* cubic ReSTe (F-43m, No. 216): optB88-vdW volume 22.2 Å³ per atom [observed: volume = 21.11 Å³/atom (296 K, diffraction)]
* AgCl6Cs2In double perovskite: optB88-vdW volume 29.4 Å³ per atom [observed: volume = 28.68 Å³/atom (213 K, diffraction)]
* orthorhombic MoO6W (Amm2, No. 38), (001) in-plane biaxial strain of +1.5%: vdW-DF-C09 volume 12.3 Å³ per atom
* hexagonal Ga3Ru2 (P63/mmc, No. 194): GGA-PBE volume 16.0 Å³ per atom
* YAl5N6 (P3m1), +3% biaxial strain in the (11-20) plane: GGA-PBE volume 12.3 Å³ per atom
* trigonal AlBN2 (P3m1, No. 156): GGA-PBEsol volume 8.2 Å³ per atom
* monoclinic STe2Zn3 (Cm, No. 8), (010) in-plane biaxial strain of +1.5%: GGA-PBE volume 26.5 Å³ per atom
* tetragonal GeSiSn2 (P-4m2, No. 115): LAK volume 29.5 Å³ per atom
* monoclinic Ge2SSeSn2Te2 (Pm, No. 6), (001) in-plane biaxial strain of -3%: r2SCAN+rVV10 volume 26.3 Å³ per atom
* rhombohedral Ga2InO6Sc (R3, No. 146), (0001) in-plane biaxial strain of +1%: GGA-PBE volume 11.4 Å³ per atom
* orthorhombic Si2TiZr (Pmmm, No. 47): r²SCAN volume 16.2 Å³ per atom
* trigonal AsBGaSb (P3m1, No. 156): GGA-PBE volume 20.3 Å³ per atom
* CaF2 (Fm-3m), -2% biaxial strain in the (001) plane: PET-OMat-S (machine-learned potential) volume 13.6 Å³ per atom [observed: unstrained CaF2 (Fm-3m): volume = 13.59 Å³/atom (298 K, diffraction)]
* rhombohedral Cd2STe (R3m, No. 160), under an applied pressure of 1 GPa: GGA-PBEsol volume 28.8 Å³ per atom
* orthorhombic Mg3O4Zn (Cmmm, No. 65): PET-OMAD-S (machine-learned potential) volume 9.5 Å³ per atom
* In2P3 (C2/m): GGA-PBE volume 24.6 Å³ per atom